DFT results

With HSE06+D3, we obtain for C2H8ClN (space group C2/m, no. 12) a cell volume per atom of 9.4 A^3/atom.
Calculations on AlAs5Ga6N2 (space group Cm, no. 8) with PBEsol yield a cell volume per atom of 18.8 A^3/atom.
With PBEsol, we obtain for LiCa5Ag5Sn (space group Imm2) a cell volume per atom of 23.2 A^3/atom.
With PBEsol, we obtain for NaCrSe2 (space group P-3m1) (at 4.5 GPa) a cell volume per atom of 18.9 A^3/atom. Experimentally, NaCrSe2 (R-3m) at ambient pressure has a volume of 20.50 Å³/atom (300 K, diffraction).
With r²SCAN+D3(BJ), we obtain for BiNiSn (space group R-3m, no. 166) a cell volume per atom of 22.7 A^3/atom.
Calculations on F6GaLiNa2 (space group Fm-3m, no. 225) with LDA yield a cell volume per atom of 10.7 A^3/atom.
With AM05, we obtain for Cd6S2SeTe3 (space group Cm, no. 8) (+1% biaxial strain in the (001) plane) a cell volume per atom of 30.8 A^3/atom.
Calculations on LiScTe2 (space group P-3m1, no. 164) with PBEsol yield a cell volume per atom of 24.7 A^3/atom.